When Mn$_3$Pt$_{12}$Sc in #123 is calculated with PBEsol+DMFT, the computed electronic band gap is 0.00 eV.
When Cu$_2$FeIr$_9$ in #123 is calculated with SOGGA, the electronic density of states near the Fermi level (within about 0.4 eV) is 1.318 states/eV per atom, the spin polarization ratio near the Fermi energy is 8.72 % and the highest spin magnetic moment among all atomic sites is 2.304 μ_B.
When VRuCoGa in P4mm is calculated with DFT-r2SCAN, the cell parameter a is 2.972 Å, the unit-cell edge length c is 5.740 Å, the density is 9.190 g/cm3 and the nearest-neighbor distance averaged over all atoms is 2.507 Å.
When CoMnSi in #189 is calculated with LDA (VWN), the net magnetic moment μ is 1.03 Bohr magnetons per atom.
When D0a NbNi$_3$ (uniaxial strain ε = -3% along [100]) is calculated with DFT-r2SCAN, the electronic density of states near the Fermi level (within about 0.2 eV) is 0.616 states/eV per atom, the strain energy is 10.61 meV/atom and the stress along the uniaxial loading direction (positive for tension) is -9.282 GPa.
We ran AM05 on CdCoLa$_2$Mg in #123 and found that its electronic density of states near the Fermi level (within about 0.2 eV) is 0.831 states/eV per atom.
When PtRu in #166 is calculated with rSCAN, the electronic density of states near the Fermi level (within about 0.2 eV) is 1.372 states/eV per atom and the Fermi-surface average of v$_F$ is 4.476 10⁵ m/s.
We ran MACE-MPA-0 (machine-learned potential) on Al$_7$Cu$_5$ in #38 and found that its E$_{form}$ is -0.10 eV/atom.
We ran PET-OMat-S (machine-learned potential) on BaNiPb3 in I4mm and found that its shear modulus (VRH average) is 18.74 GPa, its polycrystalline Young's modulus (Hill) is 49.31 GPa, its single-crystal elastic constant C11 is 69.57 GPa, its single-crystal elastic constant C12 is 36.45 GPa, its single-crystal elastic constant C13 is 31.24 GPa and its single-crystal elastic constant C33 is 65.36 GPa.
We ran N12 on CuN$_4$Sr$_8$ in #166 and found that its E$_{form}$ is -0.24 eV/atom.
We ran PET-OMat-S (machine-learned potential) on HgTi2C in R-3m and found that its single-crystal elastic constant C44 is 61.13 GPa, its Hill-averaged Poisson ratio is 0.236, its polycrystalline P-wave velocity is 5.186 km/s, its S-wave velocity of the polycrystalline material is 3.048 km/s and its elastic-constant Debye temperature T$_D$ is 407.7 K.
When In3Al4AsBi6 in R3m is calculated with DFT-PBEsol, the E$_{form}$ is 0.07 eV/atom.
When CS$_2$ (carbon disulfide) in #62 (at 2 GPa) is calculated with vdW-DF3-opt2, the computed minimum direct energy gap is 2.320 eV.
When CsYHgSe3 in Cmcm (+1.5% uniaxial strain along [010]) is calculated with M08-HX, the computed minimum direct energy gap is 4.539 eV. As measured, unstrained CsYHgSe3 (orthorhombic, Cmcm) has a band gap of 2.54 eV (single crystal, (001) face, measured on (001) crystal face).
When CdI$_6$Mg$_2$ in #12 is calculated with r²SCAN+rVV10, the electron effective mass m* is 0.82 m_e.
When KN$_2$Ta in #227 is calculated with TASK, the E$_{onset}$ (α = 10 μm⁻¹) is 3.217 eV, the spectral reflectance at 589 nm is 14.90 %, the index of refraction n for 589 nm light is 2.257, the Im(ñ) at 589 nm is 0.000, the index of refraction n for 193 nm light is 1.474 and the Im(ñ) at 193 nm is 0.514.
We ran DFT-r2SCAN on NiO$_4$V in #13 and found that its minimum first-shell distance around Ni is 1.912 Å and its longest Ni bond length in the first coordination shell is 1.950 Å.
We ran rVV10 on Br$_3$C$_3$N$_3$ in #15 (at the lattice parameters of C$_3$Cl$_3$N$_3$) and found that its computed electronic band gap is 2.95 eV.
We ran DFT-r2SCAN on Co$_{11}$NiRu$_2$Zn$_2$ in #139 and found that its electronic density of states near the Fermi level (within about 0.4 eV) is 0.854 states/eV per atom, its spin polarization ratio near the Fermi energy is -49.46 % and its highest spin magnetic moment among all atomic sites is 1.899 μ_B.
When C$_{32}$H$_{34}$N$_2$O$_2$S$_2$ in #2 (at 1.5 GPa) is calculated with mTASK (remark: doubtful), the m$_h$* (harmonic average over directions) is 6.823 m_e.
We ran CHGNet 0.3.0 (machine-learned potential) on IrU in #14 (uniaxial strain ε = +3% along [010]) and found that its average volume per atom is 20.5 Å3/atom. Experiment gives unstrained IrU (P21) a volume of 20.57 Å³/atom (diffraction).
We ran r²SCAN+SOC on Pt$_7$Sn in #225 and found that its electronic density of states near the Fermi level (within about 0.2 eV) is 0.944 states/eV per atom.
We ran BLYP on Ti3Rh2Cu in P-3m1 (remark: doubtful: it includes the strain energy of another functional's geometry) and found that its E$_{form}$ is -0.54 eV/atom.
We ran DFT-r2SCAN on Cd$_2$MgTe$_6$Zn$_3$ in #8 ((010) in-plane biaxial strain of -0.75%) and found that its computed minimum direct energy gap is 1.471 eV.
When C12H8AuN5O3 in C2 is calculated with DFT-PBEsol, the m$_h$* (harmonic average over directions) is 6.329 m_e.
We ran DFT-PBEsol on alpha-ThSi2-type LaSi2 in I41/amd (remark: without LO-TO splitting) and found that its maximum zone-center phonon frequency (no LO-TO splitting) is 414 cm⁻¹.
We ran DFT-PBEsol on F$_6$LiPtRb in #149 and found that its shear modulus (VRH average) is 11.39 GPa, its polycrystalline Young's modulus (Hill) is 29.86 GPa, its single-crystal elastic constant C11 is 40.90 GPa, its single-crystal elastic constant C12 is 18.33 GPa and its single-crystal elastic constant C13 is 18.86 GPa.
We ran DFT-HSE06 on PtFe4Ni3 in C2 (remark: doubtful: it includes the strain energy of another functional's geometry) and found that its E$_{form}$ is -0.20 eV/atom.
When FeMn$_2$Nb in #123 is calculated with MS1, the net magnetic moment μ is 1.09 Bohr magnetons per atom.
We ran DFT-r2SCAN on PdPt$_4$ in #12 (uniaxial strain ε = -0.5% along [010]) and found that its longest Pd bond length in the first coordination shell is 2.797 Å and its mean strain normal to the load axis is 0.198 %.
We ran DFT-r2SCAN on TiCr2AlC2 in P63/mmc (at 10 GPa) and found that its net magnetic moment μ is 0.47 Bohr magnetons per atom.
We ran SCAN on Mg2CuAlTe4 in I-42m and found that its computed minimum direct energy gap is 1.835 eV.